First-principles data

[r²SCAN+SOC] Y₃RhAl₃Sn₂ [P6̄2m, #189], (101̄0) surface, 18.6-Å-thick slab: vacuum work function = 3.44 eV
[MVS] L12 Cu₃Zn, (111) surface, 6.3-Å-thick slab: vacuum work function = 4.65 eV
[PBEsol] TbAl₂Ge₂ [P3̄m1, #164]: average DOS within approximately ±0.2 eV of the Fermi level = 1.642 states/eV per atom, spin polarization near the Fermi level = -85.09 %, largest atomic spin magnetic moment = 5.764 μ_B
[HSE06] ScMo2Al2In2 [Imm2]: longitudinal sound speed in the polycrystalline material = 5.865 km/s, isotropic aggregate V_S = 3.303 km/s, elastic Debye temperature θ_D = 416.3 K
[LDA] SrZn₃ [Pmmn, #59], (100) surface, 10.7-Å-thick slab: average DOS within approximately ±0.2 eV of the Fermi level = 0.511 states/eV per atom
[BEEF-vdW] ordered Pt₂Ge₀.₅Si₀.₅ [P4/mmm, #123], neutral platinum on the germanium site, 24-atom supercell, elemental reference states: formation energy = 1.96 eV
[HSE06] Cd₇ZnS₂Se₆ [Pm, #6], neutral selenium vacancy (site 5 of 6), 32-atom supercell: mean radial shift ⟨Δr⟩ of the defect's first neighbours (negative if inward) = -0.186 Å, maximum atomic displacement in the host lattice = 0.883 Å
[r2SCAN] VGeO₄ [I4₁md, #109]: atomic volume = 9.6 Å^3/atom
[PBEsol] Ru4FeAl5 [P4/mmm], neutral Ru-on-Al antisite (site 1 of 3), 40-atom cell: average DOS within approximately ±0.4 eV of the Fermi level = 0.817 states/eV per atom, spin polarization near the Fermi level = -17.54 %, total spin moment per cell = 5.097 μ_B, largest atomic spin magnetic moment = 0.975 μ_B
[HISS+SOC] CaBiO₂I [I4mm, #107], (100) surface, 6.0-Å-thick slab: theoretical minimum direct band gap = 1.359 eV
[SevenNet-l3i5 (machine-learned potential)] In2PAs [Cm], Si substituting for In (site 1 of 8), 1 in 16: ΔE_sub = 0.47 eV
[HSE06] Sr₂CaMg₃ [P4/mmm, #123], (110) surface, 11.5-Å-thick slab (remark: doubtful: it includes the strain energy of another functional's geometry): surface formation energy = 0.51 J/m2
[r2SCAN] TiNb2Mo4Al [R-3m]: cell length a = 4.505 Å, unit cell dimension c = 21.96 Å, ρ = 8.321 g/cm^3, mean nearest-neighbour distance = 2.715 Å, minimum interatomic distance = 2.680 Å
[LDA] Ti₂VIr₃ [P4/mmm, #123], (110) surface, 8.0-Å-thick slab: vacuum work function = 4.61 eV
[r2SCAN] Ta₂RhC [R3̄m, #166]: average DOS within approximately ±0.4 eV of the Fermi level = 0.503 states/eV per atom
[LDA] Tl₂WCl₄Br₂ [C2/m, #12], neutral thallium vacancy, 36-atom supercell: average DOS within approximately ±0.4 eV of the Fermi level = 0.797 states/eV per atom
[TM] PtCu₃ [P6₃/mmc, #194] (remark: doubtful: it includes the strain energy of another functional's geometry): E_f = -0.11 eV atom⁻¹; vs observed: PtCu3 (Pm-3m): formation enthalpy -43.19 kJ/mol (powder, direct synthesis calorimetry)
[SOGGA] η-AuSn₄ [Ccce, #68], (010) surface, 17.6-Å-thick slab: theoretical energy gap = 0.00 eV
[HSE06] ScZrPtPd [F-43m], (110) surface, 9.3 Å film: average DOS within approximately ±0.2 eV of the Fermi level = 0.637 states/eV per atom
[r²SCAN-L] PdAg [P-6m2], (11-20) surface, 5.6 Å film: surface formation energy = 1.31 J/m2
[HSE06] CrNbCN [P4/mmm, #123], neutral carbon vacancy, 32-atom supercell, elemental reference states (remark: doubtful: it includes the strain energy of another functional's geometry): formation energy = 0.47 eV
[PBEsol] CdAl₄As₄S [R3m, #160], zinc atom occupying an aluminum lattice site (site 3 of 4), 1-in-16 replacement: ΔE_sub = 1.32 eV
[r2SCAN] ordered Ba₀.₅Sr₀.₅Ge [Pmc2₁, #26], neutral barium vacancy, 32-atom supercell: average DOS within approximately ±0.4 eV of the Fermi level = 0.318 states/eV per atom
[r2SCAN] TaWSiC₃ [Cm, #8]: cell length a = 5.517 Å, cell parameter along the b axis = 3.183 Å, unit cell dimension c = 8.459 Å, ρ = 9.589 g/cm^3, mean nearest-neighbour distance = 1.980 Å, W–neighbour distance averaged over the 4 closest atoms = 2.056 Å
[PBEsol] Pb₆Se₅ [C2/m, #12], (010) surface, 19.0-Å-thick slab: average DOS within approximately ±0.2 eV of the Fermi level = 0.272 states/eV per atom
[HSE12] Ca5MgGa2 [Fmmm]: average DOS within approximately ±0.4 eV of the Fermi level = 0.623 states/eV per atom
[PET-OMat-S (machine-learned potential)] Rb₂AgCoCl₆ [P3̄m1, #164]: E_f = -1.31 eV atom⁻¹
[PET-OMat-S (machine-learned potential)] Mg₉AgIn₂ [P4/mmm, #123], neutral silver vacancy, 48-atom supercell, elemental reference states: formation energy = 1.08 eV
[vdW-DF2] Ca₄PdIn [C2/c, #15]: theoretical energy gap = 0.00 eV
[LDA] LaBi2Sb2 [Cmcm], (001) surface, 9.5 Å film (remark: doubtful: it includes the strain energy of another functional's geometry): surface formation energy = 0.53 J/m2
[PBEsol] Yb₅Si₃ [P6₃/mcm, #193], (101̄1) surface, 7.1-Å-thick slab (remark: doubtful: the cells may differ in a second way, such as a distortion that only some of them made, so their differences needn't come from the stated change): average DOS within approximately ±0.2 eV of the Fermi level = 3.491 states/eV per atom
[PET-OMat-S (machine-learned potential)] Y₃ScSi₆Ge₆ [Cm, #8]: E_f = -0.37 eV atom⁻¹